Formula & Space group & System & Functional & Remark & Result & observed \\
\hline
TaTiSr$_{2}$O$_{6}$ & Fm$\bar{3}$m, cubic & Rb replacing Sr, 1 in 8 & DFT-PBEsol & - & density of states within about 0.4 eV of the Fermi level 0.177 states/eV per atom & - \\
Sn$_{2}$Ga$_{3}$NiY$_{3}$(10$\bar{1}$0) surface & P$\bar{6}$2m, hexagonal & 6.2 Å film & DFT-PBEsol & - & work function 3.59 eV & - \\
ordered Hf$_{2}$NiAs$_{0.75}$P$_{0.25}$ & Cm, monoclinic & - & DFT-r2SCAN & - & theoretical band gap 0.00 eV & - \\
Sc$_{6}$Ge$_{2}$PTe$_{3}$(010) surface & C2/m, monoclinic & 5.9 Å film & BEEF-vdW & doubtful: it includes the strain energy of another functional's geometry & surface energy 1.18 J/m2 & - \\
ZrY$_{2}$CaP$_{4}$ & P2/m, monoclinic & Nb replacing Zr, 1 in 4 & optB88-vdW & - & density of states within about 0.4 eV of the Fermi level 0.196 states/eV per atom & - \\
SiC$_{2}$N$_{4}$ & Pn$\bar{3}$m, cubic & - & PBEsol+D3 & - & theoretical widest gap near the Fermi level 4.281 eV; theoretical gap between filled and empty levels 4.281 eV & - \\
MoTaN & P4/nmm, tetragonal & - & DFT-r2SCAN & - & lattice constant a 3.077 Å; lattice constant c 7.815 Å & a = 3.081, c = 7.8 Å (Z phase, filled θ-CuTi type) \\
ordered In$_{0.25}$Ga$_{0.75}$P$_{0.25}$As$_{0.75}$ & P1, triclinic & Sb replacing As (next to 2 Ga and 2 In), 1 in 12 & MS1 & - & theoretical widest gap near the Fermi level 0.294 eV; theoretical gap between filled and empty levels 0.294 eV & - \\
Pt7In & Fm-3m & Hg substituting for In, 1 in 4 & PET-OMAD-S (machine-learned potential) & - & substitution energy 1.40 eV & - \\
SnIn$_{2}$Au$_{3}$(010) surface & P2$_{1}$/m, monoclinic & 5.8 Å film & HSE03 & - & density of states within about 0.2 eV of the Fermi level 0.329 states/eV per atom & - \\
Al$_{5}$Co & I4/mcm, tetragonal & - & DFT-r2SCAN & - & lattice constant a 6.224 Å; lattice constant c 9.477 Å & - \\
Ga$_{4}$Zn$_{3}$PtSr$_{2}$ & P$\bar{4}$m2, tetragonal & neutral Sr vacancy, 30-atom cell & r2SCAN+SOC & - & density of states within about 0.4 eV of the Fermi level 0.406 states/eV per atom & - \\
TeSe & P2$_{1}$2$_{1}$2$_{1}$, orthorhombic & - & MVS & doubtful & density of states within about 0.4 eV of the Fermi level 0.353 states/eV per atom & - \\
Bi$_{2}$UO$_{6}$(11$\bar{2}$0) surface & P$\bar{3}$m1, trigonal & 5.8 Å film & DFT-PBEsol & - & electron affinity 3.84 eV & - \\
ReEuBa$_{2}$O$_{6}$(110) surface & Fm$\bar{3}$m, cubic & 6.0 Å film & DFT-HSE06 & not the ground state & ionization energy 3.08 eV & - \\
Mg$_{2}$GeSi$_{2}$O$_{8}$ & C2/m, monoclinic & - & rigid-ion Morse (force field) & - & bulk modulus 137 GPa & - \\
FePtPdNi & I-4m2 & neutral Pt-on-Pd antisite, 32-atom cell & PBEsol+DMFT & - & largest lasting moment of a d shell in the paramagnet 2.842 μB; largest instantaneous moment of a d shell 2.992 μB & - \\
In$_{2}$ZnAg$_{4}$ & C2/m, monoclinic & - & DFT-r2SCAN & - & volume 19.3 Å³/atom & - \\
TaHf & Pm$\bar{3}$m, cubic & - & SevenNet-0 (machine-learned potential) & - & volume 20.1 Å³/atom & - \\
Rh$_{4}$Mg$_{8}$Ca & C2/m, monoclinic & neutral Rh vacancy, 26-atom cell & DFT-HSE06 & - & density of states within about 0.4 eV of the Fermi level 0.340 states/eV per atom & - \\
orthorhombic ZnGeN$_{2}$ & Pna2$_{1}$, orthorhombic & - & DFT-PBEsol & - & lattice constant a 5.459 Å; lattice constant b 6.420 Å; lattice constant c 5.197 Å; density 6.054 g/cm³; mean distance to the nearest neighbour 1.906 Å; shortest distance between two atoms 1.867 Å & a = 6.44, b = 5.467, c = 5.191 Å (ordered orthorhombic, wurtzite-derived, Pna21 setting, x-ray diffraction, on the paper's own axes) \\
NiO2 & - & S substituting for O in a sheet, 1 in 24 & DFT-HSE06 & doubtful & electron affinity 6.21 eV & - \\
Al$_{3}$NiFe$_{4}$ & Cmmm, orthorhombic & - & MS-PBEl & doubtful: it includes the strain energy of another functional's geometry & formation energy -0.16 eV/atom & - \\
LiH$_{3}$O$_{2}$ & C2/m, monoclinic & - & MACE-MPA-0+D3(BJ) (machine-learned potential) & - & formation energy -1.51 eV/atom & formation enthalpy -790.5 kJ/mol, or -1.365 eV/atom (298 K) \\